Calculated properties

| compound | symmetry | system | theory | remark | computed minimum vertical band gap [eV] | experiment |
|---|---|---|---|---|---|---|
| BaAl2HfO6 | R32, #155 | - | HSE | - | 4.763 | - |
| ordered Ge0.25Si0.75O2 | P3, #143 | (0001) in-plane biaxial strain of +2.4%, no out-of-plane cell relaxation | PBE0@PBE | - | 7.356 | - |
| KBiHf2O6 | Amm2, #38 | biaxially strained by -0.75% in the (100) plane | GGA-PBEsol | - | 3.920 | - |
| In2GaAs3 | P3m1, #156 | - | HSE | - | 0.425 | - |
| SrCaHfSnO6 | F-43m, #216 | - | revTPSS | - | 3.989 | - |
| wurtzite BAs | P63mc, #186 | - | HSE06@PBE | - | 2.992 | BAs (F-43m): smallest direct gap = 4.12 eV (298 K, ellipsometry) |
| YTaO4 | P-4m2, #115 | at 4.5 gigapascals | GW (G0W0@PBE) | - | 4.297 | YTaO4 (C2/c) at ambient pressure: optical gap = 5.0 eV (single crystal, absorption edge from Tauc plots of polarized transmittance) |
| Ga2AlN3 | P3m1, #156 | biaxially strained by +3% in the (0001) plane | HSE06@PBE | - | 3.169 | Ga2AlN3 (alloy, P63mc): band gap = 4.09 eV (film, photoluminescence peak) |
| Ga3SeS2 | C2/m, #12 | biaxially strained by -0.8% in the (010) plane | r2SCAN+rVV10 | - | 1.661 | - |
| CrO3 | Ama2, #40 | +1.5% [001] uniaxial strain, lateral dimensions fixed | HSE | doubtful: the step to a band edge, which was taken from another method's bands, may not hold here | 3.365 | unstrained CrO3 (Ama2): band gap = 2.0 eV |
| ordered Hf0.75Zr0.25O2 | P-42m, #111 | +2% [001] uniaxial strain, lateral dimensions fixed | GGA-PBE | - | 4.574 | - |
| Pb5CdTe6 | C2/m, #12 | +4.5% [010] uniaxial strain, lateral dimensions fixed | HSEsol | - | 1.343 | - |
| HfSiC2 | P3m1 | - | GW (G0W0@PBE) | - | 1.300 | - |
| SrMgF4 | P4/mmm, #123 | - | PBE+D3(BJ) | - | 6.015 | - |
| Cs3Bi7Se12 | Cm, #8 | uniaxially strained by -1% along [100] | HSE06@PBE | - | 1.032 | - |
| beta-Si3N4 | P63/m, #176 | (0001) in-plane biaxial strain of +1.5%, no out-of-plane cell relaxation | HSE06@PBE | - | 5.956 | unstrained Si3N4 (γ, spinel, Fd-3m): band gap = 5.05 eV (direct) |
| WSTe | P63mc, #186 | - | GGA-PBEsol | - | 1.437 | - |
| rock-salt NaCl | Fm-3m | - | GW (G0W0@LDA) | - | 8.155 | band gap = 9.0 eV (approximate, optical absorption) |
| ordered Ga1.5Al0.5BN3 | Amm2, #38 | at 2 gigapascals | DFT-LDA | - | 2.212 | - |
| marcasite-type FeP2 | - | - | r²SCAN | - | 0.908 | - |
| ordered Sc0.25In0.25Al0.25Ga0.25N | Imma, #74 | biaxially strained by -0.8% in the (010) plane | DFT-LDA | - | 2.005 | - |
| InGa7Se4S4 | Cm | - | HSE06@PBE | - | 1.836 | - |
| ZrGeSi2O8 | Pm, #6 | - | GGA-PBEsol | - | 1.544 | - |
| AuScSn2O6 | Pmm2, #25 | at 7.5 gigapascals | GW (G0W0@PBE) | - | 1.691 | - |